Calculations on Br6K2Mn (space group I4/m, No. 87) with r2SCAN+rVV10 yield an average volume per atom of 29.0 Å^3/atom.
With PBE, we obtain for LuY2P3 (space group P-3m1) an average volume per atom of 22.2 Å^3/atom.
As measured, Ga2NdNi (Cmmm) has a volume of 19.02 Å³/atom (diffraction). With PBE, we obtain for Ga2NdNi (space group Cmmm, No. 65) an average volume per atom of 19.3 Å^3/atom.
With r²SCAN, we obtain for O6Pa2Sr (space group P-3m1, No. 164) an average volume per atom of 14.0 Å^3/atom.
Experimentally, BeF2 (P6222) has a volume of 12.43 Å³/atom (diffraction). With PBEsol, we obtain for beryllium difluoride (space group I-4, No. 82) an average volume per atom of 19.1 Å^3/atom.
Calculations on CuLi2O4 (space group C2/m, No. 12) with PBE yield an average volume per atom of 9.7 Å^3/atom.
As measured, HoRhSn (P-62m) has a volume of 20.66 Å³/atom (diffraction). With PBE, we obtain for HoRhSn (space group P-62m, No. 189) an average volume per atom of 21.0 Å^3/atom.
With HSEsol, we obtain for IPSr2 (space group P63/mmc, No. 194) an average volume per atom of 33.7 Å^3/atom.
Calculations on CF2NSc3 (space group P21/m, No. 11) with r2SCAN+rVV10 yield an average volume per atom of 12.1 Å^3/atom.
Calculations on lithium beryllium phosphate (space group Pna21, No. 33) with r²SCAN yield an average volume per atom of 9.8 Å^3/atom.
With HSE06, we obtain for AsAuNa2 (space group Cmcm, No. 63) an average volume per atom of 22.8 Å^3/atom.
Calculations on TlCd2GaTe4 (space group Ama2) with r²SCAN yield an average volume per atom of 34.8 Å^3/atom.
With r2SCAN+rVV10, we obtain for Na2S3Si (space group Cc, No. 9) an average volume per atom of 23.2 Å^3/atom.
Calculations on KI2 (space group I4/mmm) with r2SCAN+rVV10 yield an average volume per atom of 43.7 Å^3/atom.
With r²SCAN, we obtain for MnPtAs (space group Pmmn) an average volume per atom of 16.7 Å^3/atom.
With r²SCAN, we obtain for Ca3CuLu (space group Cmcm, No. 63) an average volume per atom of 33.8 Å^3/atom.